Bi2TeS2 in R3m by HSE06+D3 -> computed lowest direct bandgap 0.90 eV, D_calc 7.52 g/cc, E_compound − E_competing phases 24 meV/atom
NiGeS in No. 29 by DFT (r2SCAN) -> computed lowest direct bandgap 0.30 eV
chalcopyrite zinc silicon arsenide by HSEsol -> computed lowest direct bandgap 1.66 eV, computed band gap with SOC 1.59 eV, D_calc 4.79 g/cc, E_compound − E_competing phases -106 meV/atom [measured: smallest direct gap 2.12 eV (300 K, reflectance spectra), band gap 1.7 eV (chalcopyrite, 298 K), density 4.7 g/cm³ (chalcopyrite)]
Ba2TiO4 in P21/c by hybrid DFT (HSE06) -> computed lowest direct bandgap 5.88 eV, computed band gap with SOC 5.76 eV, D_calc 5.15 g/cc, E_compound − E_competing phases -41 meV/atom [measured: density 5.3 g/cm³ (pycnometric)]
Sr3AsP2 in P-62m by hybrid DFT (HSE06) -> computed lowest direct bandgap 1.77 eV, computed band gap with SOC 1.01 eV, D_calc 3.78 g/cc, E_compound − E_competing phases 10 meV/atom
CdGa4As4Se in R3m by hybrid DFT (HSE06) -> computed lowest direct bandgap 1.06 eV, D_calc 5.33 g/cc, E_compound − E_competing phases 26 meV/atom
Na2ReBr6 in R-3 by hybrid DFT (HSE06) -> computed lowest direct bandgap 2.86 eV, computed band gap with SOC 2.59 eV
K2SrP4O12 in I-4 by PBE0 -> computed lowest direct bandgap 8.39 eV, computed band gap with SOC 8.32 eV, D_calc 2.76 g/cc, E_compound − E_competing phases -8 meV/atom [measured: density 2.838 g/cm³ (tetragonal, X-ray diffraction)]
MoLa6O12 in No. 148 by hybrid DFT (HSE06) -> computed lowest direct bandgap 3.93 eV, computed band gap with SOC 3.89 eV, D_calc 6.18 g/cc, E_compound − E_competing phases 17 meV/atom
GeSe in Cmcm by hybrid DFT (HSE06) -> computed lowest direct bandgap 1.13 eV [measured: GeSe (orthorhombic layered, Pnma): smallest direct gap 1.21 eV (300 K, photoreflectance)]
CuGeF6 in No. 2 by hybrid DFT (HSE06) -> computed lowest direct bandgap 4.84 eV, computed band gap with SOC 4.75 eV
Cu2MgSiSeS3 in Cm by DFT (r2SCAN) -> computed lowest direct bandgap 1.86 eV
Na2Er(CO3)(PO4) in P21/m by PBE0 (remark: 4f levels left out) -> computed lowest direct bandgap 7.16 eV, computed band gap with SOC 7.15 eV
gamma-sodium hexafluorozirconate by PBE0 -> computed lowest direct bandgap 9.68 eV, computed band gap with SOC 9.68 eV, D_calc 3.41 g/cc, E_compound − E_competing phases -6 meV/atom
MgZrO3 in R3c by r²SCANh -> computed lowest direct bandgap 6.26 eV, computed band gap with SOC 6.24 eV, D_calc 4.76 g/cc, E_compound − E_competing phases 50 meV/atom
Sr2GeSe4 in Ama2 by hybrid DFT (HSE06) -> computed lowest direct bandgap 2.70 eV [measured: band gap 2.0 eV (optical)]
Mo2Zn3O9 in No. 11 by r²SCANh -> computed lowest direct bandgap 4.32 eV, computed band gap with SOC 4.24 eV, D_calc 4.33 g/cc, E_compound − E_competing phases 7 meV/atom
Sm6SbO12 in No. 148 by hybrid DFT (HSE06) (remark: 4f levels left out) -> computed lowest direct bandgap 1.69 eV
BaSbTe3 in No. 19 by hybrid DFT (HSE06) -> computed lowest direct bandgap 1.13 eV
GaYN2 in No. 51 by DFT (r2SCAN) -> computed lowest direct bandgap 0.97 eV
CrTiTaO6 in P42nm by r²SCAN+U -> computed lowest direct bandgap 2.37 eV
Cs3Bi in Fm-3m by hybrid DFT (HSE06) -> computed lowest direct bandgap 1.40 eV
γ-dicalcium silicate in No. 62 by hybrid DFT (HSE06) -> computed lowest direct bandgap 6.06 eV
WMg3O6 in No. 148 by r²SCAN+U -> computed lowest direct bandgap 3.96 eV, computed band gap with SOC 3.76 eV
BaBi2O6 in P-31m by hybrid DFT (HSE06) -> computed lowest direct bandgap 2.89 eV [measured: optical gap 2.6 eV (diffuse reflectance)]
scheelite-type praseodymium arsenate by hybrid DFT (HSE06) (remark: 4f levels left out) -> computed lowest direct bandgap 6.22 eV, computed band gap with SOC 6.21 eV
aluminum antimonide in No. 216 by hybrid DFT (HSE06) -> computed lowest direct bandgap 2.24 eV, computed band gap with SOC 1.55 eV [measured: smallest direct gap 2.22 eV (single crystal, 300 K, p-type, electroreflectance), band gap 1.62 eV (cubic, 298 K)]
ordered AgAlTe0.5S1.5 in No. 5 by hybrid DFT (HSE06) -> computed lowest direct bandgap 2.64 eV
In3AsTe3 in No. 8 by hybrid DFT (HSE06) -> computed lowest direct bandgap 0.38 eV, D_calc 5.55 g/cc, E_compound − E_competing phases 13 meV/atom
stannite InZn2CuS4 in No. 121 by HSE06+D3 -> computed lowest direct bandgap 2.20 eV, D_calc 4.55 g/cc, E_compound − E_competing phases 3 meV/atom
GaSr4ON3 in No. 61 by hybrid DFT (HSE06) -> computed lowest direct bandgap 2.29 eV, computed band gap with SOC 2.27 eV
BaSrCaWO6 in Cm by hybrid DFT (HSE06) -> computed lowest direct bandgap 4.52 eV, computed band gap with SOC 4.50 eV